Ta2Zr2In2AlGa in P4mm, 3 + 3 superlattice by PET-OMAD-S (machine-learned potential) → ΔH_f -0.2 eV per atom
tetragonal WMo in P4/nmm, tetragonal, superlattice with 4/4 periodicity by r2SCAN meta-GGA → density 14.73 g/cm³, mean nearest-neighbour distance 2.735 Å, lattice parameter along the a axis 3.159 Å, unit-cell parameter c 12.64 Å, mean separation ⟨d⟩ between tungsten and its 8 closest neighbors 2.739 Å, mean separation ⟨d⟩ between molybdenum and its 8 closest neighbors 2.733 Å
orthorhombic Cu₂GeSe₃ by TM → DOS within ~0.4 eV of E_F 0.187 states/eV per atom
orthorhombic Ni₃V in Pmmn, orthorhombic by PET-OMat-S (machine-learned potential) → ΔH_f -0.2 eV per atom
monoclinic MoZrSe₄ in Cm, monoclinic by GFN1-xTB (tight binding) → DOS within ~0.4 eV of E_F 0.759 states/eV per atom
triclinic SnZnGePAs in P1, triclinic by HSE06 hybrid DFT → ΔH_f -0.1 eV per atom
orthorhombic BiAg in Pmma, orthorhombic by DFT (PBEsol) → DOS within ~0.4 eV of E_F 0.390 states/eV per atom
orthorhombic Ge₂AsP in Aem2, orthorhombic, superlattice with 4/4 periodicity by DFT (PBEsol) → ΔH_f 0.0 eV per atom
tetragonal RuCo₃Y₂Si₄ in P4̄m2, tetragonal by DFT (PBEsol) → volume 15 Å^3/atom
tetragonal CdNb₂Zr in P4₂/mmc, tetragonal by HSE06 hybrid DFT → DOS within ~0.4 eV of E_F 0.879 states/eV per atom
Ni2GaSnAl in P2/m, 1 + 1 superlattice by HSE06 hybrid DFT → ΔH_f -0.4 eV per atom
BaSr2TeSeS in P1, 2 + 2 superlattice by HSE06 hybrid DFT (remark: doubtful) → average electron effective mass 0.40 m0
Zr4CuP in P4/mcc by optB86b-vdW → calculated electronic band gap 0.0 eV
ZrVPt4Ga2 in P-3m1, 2 + 2 superlattice by PET-OMat-S (machine-learned potential) → G_VRH 41.75 GPa, Young's modulus (Voigt–Reuss–Hill average) 116.1 GPa, polycrystalline Poisson's ratio ν (Hill average) 0.390, polycrystalline longitudinal sound velocity 4.207 km s⁻¹, aggregate shear-wave velocity V_S 1.784 km s⁻¹, elastic Debye temperature θ_D 234.4 K
Zn2Si in Fm-3m by WC → DOS within ~0.4 eV of E_F 0.229 states/eV per atom
cubic PtCo₄Mo in F4̄3m, cubic by MVS (remark: doubtful) → net magnetic moment μ 1.0 Bohr magnetons per atom
orthorhombic PbSnO₂ in Pmn2₁, orthorhombic, superlattice with 2/2 periodicity by HSE06 hybrid DFT → average electron effective mass 0.36 m0
monoclinic Zn₂C₃ in C2/m, monoclinic by r2SCAN meta-GGA (remark: doubtful) → average electron effective mass 0.81 m0
Li2MnCl4 in Cmmm by HISS → calculated electronic band gap 5.7 eV
monoclinic WZrSe₄ in Cm, monoclinic by rVV10 → volume 23 Å^3/atom
Heusler Co₂FeGe in Fm3̄m, cubic by TM (remark: doubtful: it includes the strain energy of another functional's geometry) → ΔH_f -0.3 eV per atom; vs expt.: formation enthalpy -46.39 kJ/mol (powder, 298 K, high-temperature direct synthesis calorimetry)
rhombohedral NbSeSH in R3m, rhombohedral, superlattice with 1/1 periodicity by r2SCAN+D3(BJ) → volume 16 Å^3/atom
Pd2AlSn in P21/c, 2 + 2 superlattice by DFT (PBEsol) → ΔH_f -0.7 eV per atom
LiTlCl4 in C2/m by HSE06+D3(BJ) → calculated electronic band gap 3.4 eV
trigonal Co₂Ru₂MoNb in P3̄m1, trigonal, superlattice with 2/2 periodicity by MACE-MPA-0 (machine-learned potential) → G_VRH 120.1 GPa, Young's modulus (Voigt–Reuss–Hill average) 313.8 GPa, polycrystalline Poisson's ratio ν (Hill average) 0.306, polycrystalline longitudinal sound velocity 6.465 km s⁻¹, aggregate shear-wave velocity V_S 3.419 km s⁻¹, elastic Debye temperature θ_D 475.5 K
triclinic Bi₂Sn₂Te₃Se₃ in P1̄, triclinic, superlattice with 2/2 periodicity by MS-B86bl (remark: doubtful: it includes the strain energy of another functional's geometry) → ΔH_f -0.2 eV per atom
L12 TiIr3 in Pm-3m by RPA@r2SCAN → ΔH_f -0.7 eV per atom
TiIr2 in C2/m by MS1 → calculated electronic band gap 0.0 eV
Zr2Pd4ZnGa in P-3m1, 1 + 1 superlattice by DFT (PBEsol) → DOS within ~0.4 eV of E_F 0.578 states/eV per atom
tetragonal Co₃Ti in I4/mmm, tetragonal by MACE-MPA-0 (machine-learned potential) → volume 12 Å^3/atom; vs expt.: Co3Ti (Pm-3m): volume 11.38 Å³/atom (diffraction)
monoclinic NiFe₃ in C2/m, monoclinic by PET-OMat-S (machine-learned potential) → ΔH_f 0.0 eV per atom
Sn2MoWO8 in Pmm2, 2 + 2 superlattice by r2SCAN meta-GGA → mean separation ⟨d⟩ between tungsten and its 6 closest neighbors 1.994 Å